TlFeSe2 (space group Fdd2) was studied in r²SCAN+rVV10, where its E$_{f}$ equals -0.4 eV/atom.

Na$_{3}$TcO$_{2}$N$_{2}$ (space group C2) was studied in r²SCAN+rVV10, where its E$_{f}$ equals -1.1 eV/atom.

LiSrSb (space group Pnma) was studied in hybrid DFT (HSE06), where its E$_{f}$ equals -1.1 eV/atom.

Within r²SCAN+rVV10, Nd3ZrSb5 (space group P63/mcm) is found to have an E$_{f}$ of -1.1 eV/atom.

Ti$_{5}$CuAlC$_{3}$ (space group R3m) was studied in DFT (r2SCAN), where its E$_{f}$ equals -0.7 eV/atom.

corundum-type Mg$_{4}$Nb$_{2}$O$_{9}$ was studied in DFT (r2SCAN), where its E$_{f}$ equals -3.0 eV/atom. As measured, it has a formation enthalpy of -4424 kJ/mol (powder, DSC heat of reaction of MgO with Nb2O5).

ZnUO4 (space group R-3m) was studied in r²SCAN+D4, where its E$_{f}$ equals -2.7 eV/atom.

Within DFT (r2SCAN), LiZn2BO4 (space group Pc) is found to have an E$_{f}$ of -2.1 eV/atom.

Within r²SCAN+rVV10, Y$_{3}$Rh$_{7}$Si$_{2}$ (space group R-3m) is found to have an E$_{f}$ of -0.9 eV/atom.

Within DFT (r2SCAN), KAlO2 (space group Fd-3m) is found to have an E$_{f}$ of -2.7 eV/atom. Experimentally, KAlO2 (Pbca) has a formation enthalpy of -1141 kJ/mol (298 K).

Within DFT (r2SCAN), ScBe$_{2}$ (space group Fd-3m) is found to have an E$_{f}$ of -0.1 eV/atom.

Within DFT (r2SCAN), In$_{2}$(BF$_{4}$)F (space group P-1) is found to have an E$_{f}$ of -2.5 eV/atom.

Pb2CdWO6 (space group R3, #146) was studied in hybrid DFT (HSE06), where its E$_{f}$ equals -1.5 eV/atom.

SrBiO$_{2}$Cl (space group I4mm) was studied in hybrid DFT (HSE06), where its E$_{f}$ equals -2.0 eV/atom.

Within DFT (r2SCAN), Li$_{2}$PtH$_{3}$ (space group Immm) is found to have an E$_{f}$ of -0.5 eV/atom.

Within r²SCAN+rVV10, In$_{4}$Ge$_{3}$Se$_{5}$I$_{2}$ (space group P3m1) is found to have an E$_{f}$ of -0.5 eV/atom.